Computed values

Y4Se5S (P-1); DFT-r2SCAN; formation energy: -2.22 eV/atom
La3C (R-3m); DFT-r2SCAN; formation energy: -0.12 eV/atom
BiNaO6Sn2 (R3); DFT-PBEsol; elastic Debye temperature: 419.5 K
CaZnO2 (P3121); DFT-HSE06; formation energy: -2.18 eV/atom
KLiTe (P-6m2); DFT-PBEsol (remark: doubtful); hole mass (harmonic mean over directions): 0.727 m_e
Pt2S5SeZr (P3m1); rVV10; volume: 20.8 Å³/atom
AsCa2N8P3 (P1); DFT (LDA) (remark: doubtful: it includes the strain energy of another functional's geometry); energy of mixing from CaP2N4 and CaAs2N4 in the Cc structure: 8.631 meV/atom
AlGa3Te6 (P1); DFT-PBEsol; transverse speed of sound in a polycrystal: 1.806 km/s; elastic Debye temperature: 190.0 K
Ba4C2CuLiO10 (I-42m), +0.75% [100] uniaxial strain; PET-OMAD-S+D3(BJ) (machine-learned potential); energy relative to the unstrained cell: 0.316 meV/atom; uniaxial stress, positive in tension: 0.976 GPa
AlF6Y (Fm-3m), -1.5% (001) biaxial strain; BLYP; volume: 16.0 Å³/atom
Br6InSr2Tl (R3); DFT-r2SCAN; mean electron effective mass: 1.09 m_e
AuRh3 (P-6m2); DFT-HSE06; calculated band gap: 0.00 eV
GaB2N2P (P3m1); rVV10; volume: 11.1 Å³/atom
arsenic trifluoride (Pna21); PBEsol+D3; volume: 13.8 Å³/atom
La2NiZnC (P4/mmm); PET-OMat-S (machine-learned potential); bulk modulus: 80 GPa
cesium nitrate (Pmmn), -1% (100) biaxial strain; DFT-PBEsol (remark: without LO-TO splitting); highest zone-center phonon frequency: 1390 cm-1
BaRu2Cd (R-3m); DFT-PBEsol; formation energy: 0.37 eV/atom
AgIrSc2 (P4/mmm); DFT-PBEsol; density of states within about 0.2 eV of the Fermi level: 0.653 states/eV per atom; mean Fermi velocity: 3.774 10⁵ m/s; shear modulus (Hill average): 37.68 GPa; Young's modulus (Hill average): 102.2 GPa; elastic constant C11: 158.2 GPa; elastic constant C12: 101.9 GPa
AlCu2Ti (P4mm); MS2; calculated band gap: 0.00 eV
fcc iridium (Fm-3m), +0.8% [110] uniaxial strain; DFT-PBEsol; volume: 14.1 Å³/atom; vs observed: unstrained Ir (Fm-3m): volume = 14.15 Å³/atom (diffraction)
InVO2 (R-3m), +1.5% shear strain between [0001] and [1-100]; DFT-r2SCAN; mean distance to the nearest neighbour: 2.088 Å; shortest distance from O to its first shell of neighbours: 2.013 Å; longest distance from O to its first shell of neighbours: 2.016 Å
BaLi4P2 (R-3m); PET-OMAD-S (machine-learned potential); volume: 18.6 Å³/atom
N2OTiZr (C2/m); HISS+SOC; calculated smallest direct gap: 2.391 eV
AgCuN2 (C2/m); SOGGA; volume: 10.9 Å³/atom